Computed values

- HfSiO4 (P2/c, No. 13): PET-OMat-S (machine-learned potential) volume 11.3 Å³ per atom [measured: HfSiO4 (I41/amd): volume 10.73 Å³/atom (diffraction)]
- Sn2Pb3Si3 (P3m1), P substituting for Si (site 1 of 3), 16.7% P: RPBE density of states within about 0.4 eV of the Fermi level 0.215 states/eV per atom
- Al6P2NAs3 (P31m): DFT (LDA) mean electron effective mass 0.18 electron masses
- CoCu (R-3m, No. 166): EAM (force field) lowest optical phonon at the zone centre (negative if imaginary) 121.7 cm⁻¹
- L12 TaIr3(111), 6.8 Å thick film: DFT-r2SCAN density of states within about 0.2 eV of the Fermi level 0.813 states/eV per atom
- Cu (Fm-3m), (111) surface, 4.1 Å film: DFT (LDA) (remark: doubtful: it includes the strain energy of another functional's geometry) surface energy 1.76 J/m² [measured: Cu (Fm-3m): mean surface energy 1.67 J/m² (near melting point)]
- Sn3S2Se (Fmmm, No. 69): DFT-PBEsol volume 24.6 Å³ per atom
- MoRu (P-6m2, No. 187), substitutional Cr on the Mo site, 1 in every 18 substituted: DFT-r2SCAN lattice constant a 2.745 Å, lattice constant c 4.418 Å, mean distance from the doped site to its 12 nearest neighbours 2.692 Å, change in volume per atom -0.729 %
- K4CdP2 (R-3m, No. 166), neutral K-site vacancy (9-fold site), 28-atom host supercell: DFT (LDA) net spin moment of the cell 0.982 μB, largest spin moment on one atom 0.066 μB
- rock-salt PbSe (Fm-3m), (001) surface, 12.4 Å film: DFT (LDA) ionization potential 4.58 eV
- MnCoSn2(110) (Fm-3m, No. 225), 8.9 Å thick film: DFT-PBEsol (remark: not the ground state; doubtful) spin polarisation near the Fermi level -30.83 %
- ordered Hf0.25Zr0.75C (Pm-3m, No. 221), neutral Zr on the Hf site, 32-atom supercell, referenced to the pure elements: DFT-r2SCAN formation energy 0.12 eV
- ordered Hf0.5Ti0.5Si(010) (P21/m, No. 11), 5.6 Å thick film: DFT-PBEsol density of states within about 0.2 eV of the Fermi level 0.516 states/eV per atom
- Sc2Te3 (R-3m, No. 166), 2D sheet, layer count 2: DFT (LDA) cleavage energy 0.25 J/m²
- MoSn2S6 (R-3, No. 148), 2D sheet, 1-layer: rev-vdW-DF2 (remark: doubtful: the cell's symmetry or starting geometry may have kept it from a lower structure) cleavage energy 0.35 J/m²
- C15 CaAl2 (Fd-3m, No. 227), substitutional Ga on the Al site, 1 in every 16 substituted: DFT-PBE density of states within about 0.4 eV of the Fermi level 0.499 states/eV per atom